DFT-PBE predicts that Co22B6Sb (Fm-3m) has a ΔH_f of -0.10 eV atom⁻¹.
r2SCAN+SOC gives HfWN2 (P3m1) a ΔH_f of -0.69 eV atom⁻¹.
rSCAN predicts that CuAu-I ordered In0.5Ga0.5As (P-4m2) (remark: doubtful: it includes the strain energy of another functional's geometry) has a ΔH_f of -0.40 eV atom⁻¹.
r2SCAN+rVV10 gives L12 PdFe3 (Pm-3m) (ferromagnetic) (remark: doubtful: it includes the strain energy of another functional's geometry) a ΔH_f of 0.02 eV atom⁻¹.
DFT-r2SCAN predicts that monoclinic ordered WGe0.5Si1.5 (C2/m) (remark: doubtful: it includes the strain energy of another functional's geometry) has a ΔH_f of -0.18 eV atom⁻¹.
DFT-PBE gives tetragonal GaAl2PAs2 (I-4m2) a ΔH_f of -0.48 eV atom⁻¹.
AM05 predicts that rhombohedral manganese bismuth telluride MnBi2Te4 (R-3m) (remark: doubtful: it includes the strain energy of another functional's geometry) has a ΔH_f of -0.13 eV atom⁻¹.
PET-OMat-S (machine-learned potential) gives B20 rhodium germanide a ΔH_f of -0.50 eV atom⁻¹. In the lab, RhGe (Pnma) shows a formation enthalpy of -110 kJ/mol, or -0.59 eV per atom (by direct synthesis calorimetry).
WC gives antiperovskite Ca3SnO (Pm-3m) (remark: doubtful: it includes the strain energy of another functional's geometry) a ΔH_f of -1.70 eV atom⁻¹.
optB88-vdW predicts that monoclinic PtNiGeSi (Pm) has a ΔH_f of -0.44 eV atom⁻¹.
DFT-PBE gives Pb2SSe (P4/mmm) (remark: doubtful: it includes the strain energy of another functional's geometry) a ΔH_f of -0.52 eV atom⁻¹.
DFT-PBE predicts that tetragonal yttrium iron cobalt germanide YFe8CoGe2 (I41/amd) has a ΔH_f of -0.12 eV atom⁻¹.